DFT results

Within SevenNet-0 (machine-learned potential), Co3CuAl3 (R3m) is found to have a G_H of 49.74 GPa, an aggregate Young's modulus Y (VRH) of 132.2 GPa, a second-order elastic constant C11 of 194.4 GPa, a second-order elastic constant C12 of 99.01 GPa, a second-order elastic constant C13 of 78.55 GPa and a second-order elastic constant C33 of 260.3 GPa. K5AuAs2 (R-3m) was studied in TASK (remark: doubtful), where its orientationally averaged effective hole mass (harmonic average) equals 3.170 m₀. Within HSE, RbGaBiH (P3m1) is found to have an atomic volume of 28.1 Å3/atom. Within GGA-PBEsol, CrWNi10 (Cm) (remark: doubtful) is found to have a total magnetic moment per atom of 0.17 μ_B/atom. ZrMn2Zn3 (P4/mmm) (-1% equibiaxial strain in (001)) was studied in r²SCAN, where its atomic volume equals 15.5 Å3/atom. Within N12, ordered Mg0.25Cd0.75O (Cmmm) (ordered variant in Immm) is found to have a formation energy per atom of -1.34 eV per atom. KRbU2O6 (Fm-3m) (uniaxial [111] strain of +3%) was studied in sX-LDA, where its maximum spin magnetic moment on a single atom equals 1.308 Bohr magnetons. Within HSEsol, Sr2Cu2O5 (Pbam) (uniaxial [100] strain of -1.2%) is found to have an atomic volume of 11.8 Å3/atom. C8H20Cu2I2N4S4 (P-1) (P = 2 GPa) was studied in rVV10, where its atomic volume equals 11.0 Å3/atom. Measurements on C8H20Cu2I2N4S4 (P-1) at ambient pressure find a volume of 12.75 Å³/atom (296 K, diffraction). GaAlBSb3 (Cm) was studied in r²SCAN, where its G_H equals 43.38 GPa, its aggregate Young's modulus Y (VRH) equals 106.5 GPa, its Poisson's ratio (Hill) equals 0.228, its Vickers hardness (empirical model) equals 6.551 GPa and its polycrystalline P-wave velocity equals 4.863 km s⁻¹. Ga2SbPAs2 (Imm2) (lattice parameters set to Ga2AlPAs2 values) was studied in r²SCAN, where its mean nearest-neighbour distance equals 2.339 angstrom and its average Sb-site bond length (4 nearest neighbors) equals 2.657 angstrom. Within BEEF-vdW, MnPd3Au4 (Immm) is found to have a total magnetic moment per atom of 0.58 μ_B/atom.